crystal, space group, system, observed, theory, remark, cell volume per atom [Å^3/atom]
tetragonal Zr4CuGa, "I422, tetragonal", -, -, HSE06, -, 19.7
tetragonal Cu2ZnI4, "I-42m, tetragonal", -1% uniaxial strain along [100], -, r2SCAN, -, 31.3
Sc2GaN3, P-3m1, +1% biaxial strain in the (0001) plane, -, CHGNet 0.3.0 (machine-learned potential), -, 11.0
cubic tantalum hemicarbide, "Fd-3m, cubic", -, "Ta2C (P-3m1): volume 13.77 Å³/atom (293 K, diffraction)", rMS-RPBEl, -, 13.8
tetragonal In2BP3, "I-4m2, tetragonal", -, -, rev-vdW-DF2, -, 20.8
B19 TiPd, Pmma, +2.4% biaxial strain in the (100) plane, unstrained TiPd (Pm-3m): volume 16.08 Å³/atom (diffraction), BEEF-vdW, -, 16.3
rhombohedral Zr3Se2S, "R32, rhombohedral", -, -, WC, -, 19.1
chalcopyrite CuGaSe2, I-42d, -, "volume 21.76 Å³/atom (293 K, diffraction)", LDA, -, 21.0
trigonal TiTa2Mo6, "P-31m, trigonal", -, -, PET-OMat-S (machine-learned potential), -, 16.3
stannite Cu2ZnGeS4, I-42m, -, -, vdW-DF-cx, -, 18.9
monoclinic ZrW2S5Se, "Cm, monoclinic", +2.25% biaxial strain in the (001) plane, -, optPBE-vdW, -, 21.7
monoclinic Y4In3GaSe2, "Pm, monoclinic", -, -, PBEsol, -, 24.0
orthorhombic WTiRuNi, "Pmmm, orthorhombic", -, -, r2SCAN, -, 13.8
monoclinic ordered In0.5Ga0.5S, "C2/c, monoclinic", -, -, r2SCAN, -, 24.9
tetragonal AgIn2AsS2, "I-4m2, tetragonal", -, -, r2SCAN, -, 25.9
tetragonal ordered BaSe0.75Te0.25, "I4/mmm, tetragonal", -, -, WC, -, 37.1
tetragonal Mn4Al3Si, "P4/mmm, tetragonal", +1.5% biaxial strain in the (001) plane, -, MACE-MPA-0 (machine-learned potential), -, 12.7
LaRu2As2, I4/mmm, -, -, rMS-RPBEl, -, 18.7
monoclinic CsRb2AuC4N4, "Cc, monoclinic", -, -, vdW-DF-C09, doubtful: the cell isn't fully relaxed, 21.7
chalcopyrite-type zinc silicon phosphide, -, -, -, WC, -, 18.9
rhombohedral Cs2RbRhF6, "R-3, rhombohedral", -, -, vdW-DF, -, 20.8
tetragonal ZrAu, "P4/nmm, tetragonal", -, -, MACE-MPA-0 (machine-learned potential), -, 19.9
tetragonal Y3PdAg2, "P4/mmm, tetragonal", -, -, HISS, -, 23.4
MgHgTe2, I-42d, at 3 GPa, -, r2SCAN+SOC, -, 32.2